Calculated properties

* rhombohedral bismuth (R-3m), -1.5% axial strain in the [1-100] direction: PBEsol lattice constant a 4.477 Å, lattice constant c 11.71 Å, density 10.15 g/cm³, mean distance to the nearest neighbour 3.065 Å, shortest distance from Bi to its first shell of neighbours 3.065 Å, longest distance from Bi to its first shell of neighbours 3.444 Å [measured: unstrained Bi (R-3m): density = 9.78 g/cm³; unstrained Bi (hex, R-3m): a = 4.546, c = 11.86 Å]
* rock-salt niobium nitride: PET-MAD-S 1.6 (machine-learned potential) volume 10.8 Å³/atom [measured: volume = 10.57 Å³/atom (diffraction)]
* B20 ruthenium monosilicide: PBEsol calculated smallest direct gap 0.320 eV [measured: band gap = 0.31 eV (activated resistivity)]
* AlInO3 (P6_3/mmc): LDA volume 10.6 Å³/atom
* K3TaO8 (I-42m), ε_biax = -1.5% in the (001) plane: WC (remark: doubtful) hole mass (harmonic mean over directions) 3.572 m_e
* Mg7ZnSe6Te2 (Amm2): PBEsol volume 27.2 Å³/atom
* TiSi2O6 (C222), ε_biax = -0.75% in the (001) plane: PBEsol (remark: doubtful) electron effective mass 3.20 m_e
* Ga2AsSb (P3m1): PET-OMat-S+D3(BJ) (machine-learned potential) bulk modulus 56 GPa
* cesium hexabromoselenate (Fm-3m), +1.2% axial strain in the [111] direction: HSE06@PBE calculated band gap 2.52 eV
* MoSTe (R3m), ε_biax = +1.5% in the (0001) plane: PBE0 calculated band gap 1.39 eV
* AlGaAs2 (Ima2): GFN1-xTB (tight binding) energy relative to the P-4m2 order 2.500 meV/atom
* In3AlN4 (Cm), ε_biax = -0.75% in the (001) plane: r2SCAN electron effective mass 0.11 m_e
* HfSSe, sheet: LDA electron effective mass 0.34 m_e
* Rb2PdAgF6 (I4/mmm), -3% axial strain in the [001] direction: r2SCAN density of states within about 0.2 eV of the Fermi level 0.322 states/eV per atom, energy relative to the unstrained cell 2.176 meV/atom, uniaxial stress, positive in tension -1.655 GPa
* Zn3SSeTe (P3m1): PW91 elastic Debye temperature 248.3 K
* lonsdaleite (C) (P63/mmc): GW (G0W0@LDA) calculated smallest direct gap 6.734 eV [measured: C (diamond, Fd-3m): smallest direct gap = 7.4 eV (298 K)]
* Hf4Zr3Sn (Pmm2): PBEsol density of states within about 0.2 eV of the Fermi level 0.916 states/eV per atom
* HfZrNb2N4 (P2/m), ε_biax = -0.8% in the (001) plane: PBEsol longest distance from Hf to its first shell of neighbours 2.203 Å, strain normal to the (001) plane 0.809 %
* GeSi3 (P-4m2): PBEsol volume 20.6 Å³/atom
* NaAsSeTe (P3m1): PET-OMat-S (machine-learned potential) formation energy -0.25 eV/atom
* HfZrSn2O8 (I-4): LDA volume 11.1 Å³/atom
* TiTa4VC4 (C2/m), ε_biax = +2% in the (001) plane: PBEsol lattice constant a 14.88 Å, lattice constant b 3.145 Å, lattice constant c 5.286 Å, density 11.79 g/cm³, mean distance to the nearest neighbour 2.144 Å, shortest distance from Ti to its first shell of neighbours 2.169 Å
* zinc-blende SiGe (F-43m): PBEsol elastic constant C44 69.87 GPa, Poisson's ratio (Hill average) 0.213, Vickers hardness (empirical estimate) 8.681 GPa, longitudinal speed of sound in a polycrystal 6.328 km/s, transverse speed of sound in a polycrystal 3.822 km/s, elastic Debye temperature 454.2 K
* KBiTi2O6 (Fm-3m), 8 GPa: revPBE (remark: doubtful) hole mass (harmonic mean over directions) 1.340 m_e